According to PBE, TiSiC2 [R3m, No. 160] (remark: doubtful: it includes the strain energy of another functional's geometry) has an E_form of 0.23 eV/atom. At the LDA level, NiCuAl [Imm2, No. 44] shows an E_form of -0.37 eV/atom. According to MACE-MPA-0 (machine-learned potential), LaCd2Ge2 [P-3m1, No. 164] has an E_form of -0.40 eV/atom. According to PBEsol, WMoGe2Si2 [P4mm] has an E_form of -0.31 eV/atom. At the optB88-vdW level, HgBe2P2 [P-3m1, No. 164] shows an E_form of -0.04 eV/atom. According to PBEsol, ZrRuNb2N4 [P-6m2, No. 187] has an E_form of -0.84 eV/atom. At the r2SCAN level, Nb2MoB6 [R-3m, No. 166] shows an E_form of -0.59 eV/atom. At the PBEsol level, CdZn2S2Se [I-4m2] shows an E_form of -0.69 eV/atom. At the PBEsol level, AlCo2Ag [P4/mmm, No. 123] shows an E_form of 0.05 eV/atom. At the r2SCAN level, TiAgAl2 [P4/mmm, No. 123] shows an E_form of -0.31 eV/atom. According to PBEsol, TiTaAl2 [I4/mmm, No. 139] has an E_form of -0.33 eV/atom. At the PBE level, CsCl-type rhodium aluminide (remark: doubtful: it includes the strain energy of another functional's geometry) shows an E_form of -0.97 eV/atom. Experiment gives it a formation enthalpy of -212.7 kJ/mol (powder, direct synthesis calorimetry). According to LDA, rocksalt scandium monoselenide [Fm-3m, No. 225] has an E_form of -1.75 eV/atom. According to PBEsol, WMoIrCu [Pmm2] has an E_form of -0.03 eV/atom. At the PBE level, ScInN2 [R3m, No. 160] shows an E_form of -0.75 eV/atom. At the rev-vdW-DF2 level, ZnAlInSe4 [I-4, No. 82] shows an E_form of -0.70 eV/atom. At the LDA level, AuAg2Sn [P3m1] shows an E_form of 0.08 eV/atom. According to r2SCAN, Pt4TeS3 [I-42m, No. 121] (remark: doubtful: it includes the strain energy of another functional's geometry) has an E_form of -0.40 eV/atom. According to LDA, ZrWC2 [P-6m2, No. 187] (remark: doubtful: it includes the strain energy of another functional's geometry) has an E_form of -0.50 eV/atom. According to PET-OMAD-S (machine-learned potential), ScCuS2 [P3m1, No. 156] has an E_form of -1.36 eV/atom. At the PBEsol level, W7Ti [P-4m2] shows an E_form of 0.05 eV/atom. At the r2SCAN level, ZrWAlC [P63mc, No. 186] shows an E_form of -0.43 eV/atom. According to MACE-MPA-0 (machine-learned potential), TiWC [P3m1, No. 156] has an E_form of -0.49 eV/atom. At the r2SCAN level, rocksalt scandium monosulphide shows an E_form of -2.15 eV/atom. In the lab, ScS (Fm-3m) shows a formation enthalpy of -413 kJ/mol, or -2.14 eV/atom (powder, 298 K, mass-loss Knudsen effusion). At the PBEsol level, HfZr2B6 [R-3m, No. 166] shows an E_form of -1.09 eV/atom. At the PET-OMAD-S (machine-learned potential) level, InBNP [R3m, No. 160] shows an E_form of -0.22 eV/atom. At the r2SCAN level, Ta2RuCu [I4/mmm, No. 139] shows an E_form of -0.09 eV/atom. According to PBEsol, GaAl3As4 [P-43m, No. 215] has an E_form of -0.40 eV/atom. According to PET-MAD-S 1.6 (machine-learned potential), W2MoN3 [P-6m2, No. 187] has an E_form of -0.28 eV/atom. At the r2SCAN level, HfTaC2 [P4/mmm, No. 123] shows an E_form of -0.95 eV/atom. According to PBEsol, CaMg2Sb2 [P-3m1, No. 164] has an E_form of -0.72 eV/atom. At the PBEsol level, Sr3PbSe4 [Pm-3m, No. 221] shows an E_form of -1.69 eV/atom.